Calculated properties

Formula, Symmetry, System, Theory, Remark, Result, experiment
Sn4WO11, P2_1/c, -, r2SCAN meta-GGA, -, ΔE_f -2.0 eV atom⁻¹, -
TaMo2Si6, C222, -, r2SCAN meta-GGA, -, ΔE_f -0.4 eV atom⁻¹, -
Pb4La2O7, P-1, -, r2SCAN with independent particles and HSE06's gap, -, Abbe number 14.9; polarization-dependent absorption edge shift 0.16 eV; electronic contribution to the relative permittivity at the independent-particle level 4.58; theoretical maximum solar cell efficiency for a film 500 nm thick 1.2 %; α at λ = 589 nm 0.00 per μm, -
Sr3Pd2Cu4As6, I-4m2, (116) surface, r2SCAN meta-GGA, -, specific surface energy 0.7 J/m², -
MgZnCl4, I41cd, temperature: 300, r2SCAN meta-GGA, -, "lattice contribution to the thermal conductivity at 300 K, maximized over direction (Boltzmann equation, r2SCAN functional) 0.40 W m-1 K-1; Tr(κ_L)/3 of the isotopically pure material at 300 K (BTE, r2SCAN functional) 0.32 W m-1 K-1; 4ph scattering rate Γ_4ph normalised by the total rate for heat-carrying modes at 300 K (BTE with r2SCAN force constants) 21.2 %; Λ at κ_cum/κ_L = 0.5 (r2SCAN phonon BTE, 300 K) 6.5 nm; a-axis lattice thermal conductivity at 300 K (r2SCAN, phonon BTE) 0.28 W m-1 K-1; r2SCAN lattice thermal conductivity κ_L in the b direction at 300 K from the phonon Boltzmann equation 0.28 W m-1 K-1", -
Sc3MgIr4, Im-3m, -, r2SCAN meta-GGA, -, density 12.02 g/cm³; decomposition energy (negative if stable) -4 meV atom⁻¹; cohesive energy per atom 6.24 eV atom⁻¹; N(E_F) 0.31 per eV per atom, -
LaInBiSb, P2_1/m, -, r2SCAN+rVV10, -, calculated bandgap 0.0 eV, -
Ba2PtO3, Immm, -, r2SCAN meta-GGA, -, volume 18 Å³/atom, -
BaPbTi2O6, R3m, -, "HSE06, on the structure from r2SCANh, of the electrons alone, at long wavelengths", -, HSE06 refractive index 2.343; HSE06 birefringence 0.136, -
chalcopyrite copper iron sulfide, -, -, HSE06 hybrid DFT, -, calculated smallest direct gap 1.71 eV, "CuFeS2 (I-42d): smallest direct gap = 0.76 eV (film, spectroscopic ellipsometry)"
bunsenite (nickel(II) oxide), -, -, r2SCAN+U, without LO-TO splitting, top zone-centre optical mode 390 1/cm, "highest zone-centre phonon = 399 cm⁻¹ (at room temperature, by infrared reflectivity, on a single crystal)"
(60-1)-oriented Ca5Sm2Rh surface, C2/m, -, DFT (PBEsol), -, specific surface energy 0.6 J/m², -
ScB12 (scandium dodecaboride), I-42m, spin-orbit: if heavy, r2SCAN meta-GGA, -, "logarithmically averaged phonon energy ħω_log 29.5 meV; clean-limit London penetration depth (r2SCAN, with any spin-orbit correction) 54 nm; intrinsic coherence length ξ_0 (r²SCAN, SOC-corrected where applicable) 312 nm; r2SCAN Fermi-surface spread of the superconducting gap Δ_k, including any spin-orbit correction 35 %; electron–phonon coupling constant times mean square phonon energy (r2SCAN, including any spin–orbit correction) 1121 meV²", -
V2MoH, I-4m2, -, "phonons alone in r2SCAN, at 300 K", -, electron MFP at 300 K from r²SCAN 8.8 nm, -
Li12MgZn12In4Ge16, I-43m, -, DFT (PBEsol), -, compression modulus 52 GPa, -
K3Na2AlGe2S8, P1, temperature: 300, r2SCAN meta-GGA, -, "κ_L,c(300 K) from DFT (r2SCAN) + phonon BTE 0.63 W m-1 K-1", -
SnSb2Te4, P6_3mc, temperature: 300, r2SCAN+rVV10, -, "lattice contribution to the thermal conductivity at 300 K, maximized over direction (Boltzmann equation, r2SCAN functional) 1.40 W m-1 K-1; Tr(κ_L)/3 of the isotopically pure material at 300 K (BTE, r2SCAN functional) 1.08 W m-1 K-1; 4ph scattering rate Γ_4ph normalised by the total rate for heat-carrying modes at 300 K (BTE with r2SCAN force constants) 10.1 %; Λ at κ_cum/κ_L = 0.5 (r2SCAN phonon BTE, 300 K) 9.1 nm", -
CaWN2, P6_3/mmc, -, r2SCAN meta-GGA, -, ΔE_f -1.1 eV atom⁻¹, -
Mg2CdAs2, Ibca, (001) surface, r2SCAN meta-GGA, -, specific surface energy 1.0 J/m², -
GeS (germanium monosulfide), R-3m, "temperature: 300, bands: hse06, carriers: holes, doping: 19", phonons at Γ and the response to a field (r2SCAN+rVV10), -, "relative permittivity ε_r (static, AMSET input) 22.7; effective polar optical phonon energy ħω_po 39 meV", -
FeB-type MnB, Pnma, -, r2SCAN meta-GGA, -, maximum local moment m_max 2.15 μ_B; saturation magnetisation μ_0M_s 1.46 T; magnitude of the spin polarisation P at the Fermi energy 27 %; E(lowest non-FM order) − E(FM) 114 meV per magnetic atom, saturation moment per atom = 0.96 μB (extrapolated to 0 K)
LiNbO3-type zinc metatitanate, -, -, r2SCAN+rVV10, -, ΔE_f -2.7 eV atom⁻¹, ZnTiO3 (R-3): formation enthalpy = -309.1 kcal/mol (298 K)
ZrTiRu2Rh2Al2, P4mm, -, r2SCAN meta-GGA, "without scattering by electrons; metallic, and in good metals electrons carry most of the heat; the lattice part leaves out scattering by electrons, so may be too high", "a-axis lattice thermal conductivity at 300 K (r2SCAN, phonon BTE) 17.22 W m-1 K-1; r2SCAN lattice thermal conductivity κ_L in the b direction at 300 K from the phonon Boltzmann equation 17.22 W m-1 K-1; κ_L,c(300 K) from DFT (r2SCAN) + phonon BTE 16.48 W m-1 K-1; Tr(κ_L)/3 of the isotopically pure material at 300 K (BTE, r2SCAN functional) 17.96 W m-1 K-1; lattice contribution to the thermal conductivity at 300 K, maximized over direction (Boltzmann equation, r2SCAN functional) 17.22 W m-1 K-1", -
TiVMn3Fe4Si3, P3m1, -, r2SCAN meta-GGA, -, ΔE_f -0.4 eV atom⁻¹, -